Computed values

When SnGeO4 (I-4m2) is calculated with PBE, the lattice parameter along the a axis is 3.921 Å and the unit-cell parameter c is 9.817 Å. We ran r²SCAN+D3(BJ) on N-site S (S_N) in AgNO₂ (Imm2, #44) (1 in 8) and found that its lattice parameter along the a axis is 3.197 Å, its unit-cell edge length b is 6.355 Å, its unit-cell parameter c is 5.197 Å, its average of the 2 shortest interatomic distances from the doping site is 1.512 Å and its change in cell volume per atom is 1.272 %. We ran r2SCAN on Cd-site Ga (Ga_Cd) in ordered Mg₀.₂₅Cd₀.₂₅Zn₀.₅S (P3m1, #156) (1 in 4) and found that its lattice parameter along the a axis is 3.923 Å, its unit-cell parameter c is 13.00 Å, its average of the 4 shortest interatomic distances from the doping site is 2.430 Å and its change in cell volume per atom is -0.407 %. We ran r2SCAN on Pb-site In (In_Pb) in Ag₅Pb₂O₆ (P3̄1m, #162) (25% In) and found that its lattice parameter along the a axis is 5.904 Å, its unit-cell parameter c is 6.432 Å, its average of the 6 shortest interatomic distances from the doping site is 2.194 Å and its change in cell volume per atom is -2.340 %. We ran rev-vdW-DF2 on Se-site Br (Br_Se) (next to 2 Pt and 1 Se) in PtPdSe₂S₂ (P1̄, #2) (12.5% Br) and found that its lattice parameter along the a axis is 5.569 Å, its unit-cell edge length b is 5.705 Å, its unit-cell parameter c is 8.042 Å, its average of the 3 shortest interatomic distances from the doping site is 2.688 Å and its change in cell volume per atom is 0.509 %. When RhCo (R-3m) is calculated with PBE, the lattice parameter along the a axis is 2.646 Å, the unit-cell parameter c is 12.73 Å, the theoretical density is 10.45 g/cm3, the ⟨dNN⟩ is 2.614 Å and the min. internuclear distance is 2.614 Å. We ran r2SCAN on Al-site Ga (Ga_Al) in wurtzite AlN (P6₃mc, #186) (1 in 36) and found that its lattice parameter along the a axis is 3.109 Å, its unit-cell parameter c is 4.985 Å, its average of the 4 shortest interatomic distances from the doping site is 1.942 Å and its change in cell volume per atom is 0.260 %. When Y-site Hf (Hf_Y) in YAgF₄ (R3̄m, #166) (1 in 4) is calculated with PBE, the lattice parameter along the a axis is 3.945 Å, the unit-cell parameter c is 21.08 Å, the average of the 8 shortest interatomic distances from the doping site is 2.157 Å and the change in cell volume per atom is 3.503 %. We ran r2SCAN on O-site Br (Br_O) (site 3 of 8) in Mg₃In₂SiO₈ (P1, #1) (1 in 16) and found that its lattice parameter along the a axis is 3.652 Å, its unit-cell edge length b is 5.909 Å, its unit-cell parameter c is 8.526 Å, its average of the 2 shortest interatomic distances from the doping site is 2.425 Å and its change in cell volume per atom is 12.11 %. We ran PBEsol on Fe₃Pt₂Pd₃Ni₄ (P2/m, #10) and found that its lattice parameter along the a axis is 5.255 Å, its unit-cell edge length b is 3.668 Å and its unit-cell parameter c is 8.292 Å. When TaMo3S8 (Imm2) is calculated with PBE+D3(BJ), the lattice parameter along the a axis is 3.191 Å, the unit-cell edge length b is 23.89 Å and the unit-cell parameter c is 5.530 Å. When Mn2Co3Ni3 (P-4m2) is calculated with PBE, the lattice parameter along the a axis is 3.567 Å and the unit-cell parameter c is 7.031 Å. When S substituting for As (site 4 of 4) in Ga3Al2PAs4 (R3m) (25% S) is calculated with r2SCAN, the lattice parameter along the a axis is 4.036 Å, the unit-cell parameter c is 47.23 Å, the average of the 4 shortest interatomic distances from the doping site is 2.382 Å and the change in cell volume per atom is -0.342 %. When Ti-site Ta (Ta_Ti) (site 2 of 2) in ordered TiSi₀.₇₅Ge₀.₂₅ (Fmmm, #69) (1 in 16) is calculated with r2SCAN, the lattice parameter along the a axis is 7.272 Å, the unit-cell edge length b is 7.573 Å, the unit-cell parameter c is 8.649 Å, the average of the 12 shortest interatomic distances from the doping site is 2.788 Å and the change in cell volume per atom is 0.614 %. We ran PBE on MgZn₂O₃ (P3m1, #156) and found that its lattice parameter along the a axis is 3.289 Å and its unit-cell parameter c is 15.72 Å. When Te-site Cl (Cl_Te) (site 2 of 4) in a sheet of ordered W₀.₅Mo₀.₅Te₂ (1 in 24) is calculated with PBE, the lattice parameter along the a axis is 3.483 Å, the unit-cell edge length b is 6.331 Å, the thickness excluding van der Waals radii is 4.215 Å, the average of the 3 shortest interatomic distances from the doping site is 2.482 Å and the areal strain based on area per atom is -0.320 %. When YN (Fm3̄m, #225) is calculated with LDA, the lattice parameter along the a axis is 4.810 Å, the theoretical density is 6.144 g/cm3, the ⟨dNN⟩ is 2.405 Å and the min. internuclear distance is 2.405 Å. In experiments on it, a = 4.894 Å (powder) and the density is 5.89 g/cm³ (X-ray density). When MgCrPCl (Pmm2, #25) is calculated with PBEsol, the lattice parameter along the a axis is 3.749 Å, the unit-cell edge length b is 4.441 Å, the unit-cell parameter c is 5.306 Å, the theoretical density is 2.683 g/cm3, the ⟨dNN⟩ is 2.405 Å and the mean separation ⟨d⟩ between chlorine and its 4 closest neighbors is 2.522 Å. When Pd-site Ni (Ni_Pd) in Co₃Pd (Pmm2, #25) (1 in 8) is calculated with LDA, the lattice parameter along the a axis is 2.524 Å, the unit-cell edge length b is 4.023 Å, the unit-cell parameter c is 4.363 Å, the average of the 12 shortest interatomic distances from the doping site is 2.468 Å and the change in cell volume per atom is -1.315 %. We ran PBE on Sb-site Se (Se_Sb) in ordered In₀.₅Al₀.₅P₀.₅Sb₀.₅ (R3m, #160) (1 in 7) and found that its lattice parameter along the a axis is 4.248 Å, its unit-cell parameter c is 21.30 Å, its average of the 4 shortest interatomic distances from the doping site is 2.685 Å and its change in cell volume per atom is -0.993 %. We ran PBE on SiC (Imm2, #44) (under +2.25% of biaxial strain in the (110) plane) and found that its lattice parameter along the a axis is 3.079 Å, its unit-cell edge length b is 3.166 Å and its unit-cell parameter c is 4.478 Å. We ran PBEsol on N substituting for O (site 2 of 2) in CdZnSiO4 (I212121) (1 in 16) and found that its lattice parameter along the a axis is 6.696 Å, its unit-cell edge length b is 7.114 Å, its unit-cell parameter c is 7.405 Å, its average distance from the dopant site to its nearest neighbor is 1.742 Å and its change in cell volume per atom is 0.821 %. When CrFeB₈ (P2/m, #10) is calculated with PBE, the lattice parameter along the a axis is 4.618 Å, the unit-cell edge length b is 2.941 Å, the unit-cell parameter c is 5.365 Å, the theoretical density is 4.428 g/cm3, the ⟨dNN⟩ is 1.778 Å and the β angle of the conventional unit cell is 90.30 degrees. When ordered ZnS₀.₅Te₀.₅ (P3m1, #156) is calculated with r2SCAN, the lattice parameter along the a axis is 4.076 Å and the unit-cell parameter c is 13.31 Å. When N-site Si (Si_N) in ordered Sc₀.₅Ga₀.₅N (R3̄m, #166) (25% Si) is calculated with PBE, the lattice parameter along the a axis is 3.144 Å, the unit-cell parameter c is 17.43 Å, the average of the 6 shortest interatomic distances from the doping site is 2.762 Å and the change in cell volume per atom is 16.73 %. We ran PBEsol on Sc4GaN5 (C2/m) and found that its lattice parameter along the a axis is 5.442 Å, its unit-cell edge length b is 3.143 Å, its unit-cell parameter c is 12.80 Å, its theoretical density is 4.899 g/cm3, its ⟨dNN⟩ is 2.206 Å and its mean separation ⟨d⟩ between gallium and its 6 closest neighbors is 2.163 Å. When Sb-site S (S_Sb) (site 1 of 2) in B₃PSb₂ (P3m1, #156) (under +1% of biaxial strain in the (0001) plane ({111} on the underlying cubic axes), 1 in 8) is calculated with PBEsol, the lattice parameter along the a axis is 3.580 Å, the unit-cell parameter c is 8.449 Å, the average of the 4 shortest interatomic distances from the doping site is 2.041 Å and the change in cell volume per atom is -2.356 %. When P substituting for O (3-fold site) in monoclinic HfO2 (P21/c) (1 in 16) is calculated with PBE, the lattice parameter along the a axis is 5.228 Å, the unit-cell edge length b is 5.345 Å, the unit-cell parameter c is 5.261 Å, the average of the 3 shortest interatomic distances from the doping site is 2.530 Å and the change in cell volume per atom is 2.175 %. We ran PBE on CoAs (Pnma, #62) and found that its lattice parameter along the a axis is 5.265 Å, its unit-cell edge length b is 3.494 Å, its unit-cell parameter c is 5.862 Å, its theoretical density is 8.245 g/cm3, its ⟨dNN⟩ is 2.313 Å and its min. internuclear distance is 2.313 Å. When CoAs (Pnma) is measured, a = 5.286, b = 3.488, c = 5.867 Å (diffraction, on the paper's own axes) and the density is 8.22 g/cm³ (300 K). We ran PBEsol on Si-site Al (Al_Si) (next to 3 Ge, 2 Si and 5 W) in W₃GeSi₅ (Fmm2, #42) (1 in 15) and found that its lattice parameter along the a axis is 4.556 Å, its unit-cell edge length b is 13.67 Å, its unit-cell parameter c is 7.913 Å, its average of the 10 shortest interatomic distances from the doping site is 2.651 Å and its change in cell volume per atom is 0.555 %. We ran PBE on Y₂O₃ (R3̄c, #167) and found that its lattice parameter along the a axis is 5.805 Å, its unit-cell parameter c is 15.19 Å, its theoretical density is 5.074 g/cm3, its ⟨dNN⟩ is 2.245 Å and its min. internuclear distance is 2.245 Å. In experiments on Y2O3 (bcc, Ia-3), the density is 5.03 g/cm³. We ran PBE+D3(BJ) on Hf₃SSe₄Te (P3m1, #156) and found that its lattice parameter along the a axis is 3.713 Å and its unit-cell parameter c is 18.46 Å.